At the LDA level, neutral H in an interstitial position in ordered Hf0.75Ti0.25O2 (space group I-42m) (24-atom supercell, elemental reference states) (remark: doubtful: it includes the strain energy of another functional's geometry) shows a formation enthalpy of 1.62 eV. According to r2SCAN, CdSnAsP (space group I212121) has an alloy formation enthalpy from the I-42d parent compounds CdSnP2 and CdSnAs2 of 4.521 meV per atom. Measurements on bulk NaBi (L1_0, P4/mmm) find a band gap of 0 eV (a metal, no gap). At the PBEsol level, the (110) surface of NaBi (space group P4/mmm) (12.2 Å film) shows a computed band gap Eg of 0.00 eV. According to PBEsol, the (100) face of TiSiO4 (space group Cmmm) (12.6 Å thin film) has a computed band gap Eg of 1.18 eV. In the lab, Bi2Te3 (R-3m) shows an electron affinity of 5.2 eV. At the PBE+D3(BJ) level, a 2D form of Bi2Te3 (space group R-3m) (3L) shows a CBM depth below vacuum of 4.44 eV. According to r²SCAN+D3(BJ), ordered Na0.5Li0.5NbBr6 (space group Pc) (remark: doubtful: it includes the strain energy of another functional's geometry) has a formation energy per atom of -1.40 eV atom⁻¹. In experiments on CdS (P63mc), the electron affinity is 4.5 eV (approximate value). According to PBE0@PBE, the (10-10) face of greenockite (CdS) (7.2 Å thin film) has a CBM depth below vacuum of 3.72 eV. At the r2SCAN level, a sheet of Al8Te4SeS3 shows an effective mass of electrons of 0.46 m_0. At the r2SCAN level, the (110) face of Na3Bi (space group Fm-3m) (10.8 Å thin film) shows a CBM depth below vacuum of 3.10 eV. In the lab, undoped GaN (wurtzite, P63mc) shows a band gap of 3.39 eV (298 K). At the HSE06@PBE level, P incorporated on the N sublattice in wurtzite GaN (space group P63mc) (substituted fraction x = 1/18) shows a computed width of the largest electronic gap close to EF of 2.425 eV and a computed E_LUMO − E_HOMO of 2.425 eV. According to PBEsol, Bi incorporated on the Si sublattice (site 2 of 4) in TiTaSi4 (space group P21/m) (3.12% Bi doping) has an electronic density of states near the Fermi level (within about 0.4 eV) of 0.434 states/eV per atom. At the HSE06 level, GeSb2Te4 (space group R3m) (remark: doubtful: the step to a band edge, which was taken from another method's bands, may not hold here) shows a computed direct band gap of 0.387 eV. As measured, PbBr2 (Pnma) has an optical gap of 3.97 eV (8 K, polarized reflectance). At the HSE06@PBE level, PbBr2 (space group Cmce) (remark: doubtful: a label or description may not fit the structure that was computed) shows a computed band gap Eg of 3.27 eV. According to PBEsol, Si incorporated on the As sublattice in SrAg4AsSb (space group R3m) (substituted fraction x = 1/4) has a substitution energy of 0.69 eV. According to PBE+D3(BJ), a 2D form of SnPtSe4 (space group C2/m) (1-layer-thick film) has a formation energy per atom of -0.26 eV atom⁻¹. At the r²SCAN+rVV10 level, a 2D form of ordered Sn0.5Ge0.5Se0.5Te0.5 (space group Pm) (2L) shows an average nearest-neighbour interatomic distance of 2.669 Å, a thickness t measured between outermost atomic centres of 8.408 Å and a mean layer spacing of 5.551 Å. At the PW91 level, a 2D form of ordered Mg0.5Cd0.5I2 shows an ionisation energy of 6.30 eV. In experiments on CdO (Fm-3m), the volume is 12.95 Å³/atom (diffraction). At the PBEsol level, CdO (space group Fm-3m) shows a volume of 13.0 A^3/atom. According to rSCAN, SnSi4C3Ge2 (space group Cm) has an electronic density of states near the Fermi level (within about 0.4 eV) of 0.173 states/eV per atom. According to PBEsol, the (100) surface of Mn2Sb (space group P4/nmm) (5.8 Å film) (remark: not the ground state) has an average nearest-neighbour interatomic distance of 2.562 Å, a slab thickness between the outermost nuclei of 4.048 Å and a shortest interatomic distance d_min of 2.473 Å. At the r2SCAN level, Ti2IrNiSi2 (space group P21/m) shows an electronic density of states near the Fermi level (within about 0.4 eV) of 0.612 states/eV per atom. According to PBE0@PBE, the (001) face of ordered Ge0.5Si0.5O2 (space group P21/c) (9.4 Å thin film) has a computed band gap Eg of 5.15 eV. According to MACE-MPA-0 (machine-learned potential), a neutral Al vacancy in LiAlO2 (space group P41212) (32-atom supercell, elemental reference states) has a formation enthalpy of 12.96 eV. At the rSCAN level, ZnIn2Te2Se2 (space group Fmm2) (remark: doubtful: it includes the strain energy of another functional's geometry) shows a formation energy per atom of -0.61 eV atom⁻¹.